First-principles data

Compound; Space group; Theory; Remark; Result; measured
δ-chromium; -; HISS; -; volume 11.1 Å³/atom; Cr (Im-3m): volume 11.99 Å³/atom (diffraction)
Ba2TiPtO6; Fm-3m; r²SCAN-L; doubtful; mean electron mass 0.40 m_e; -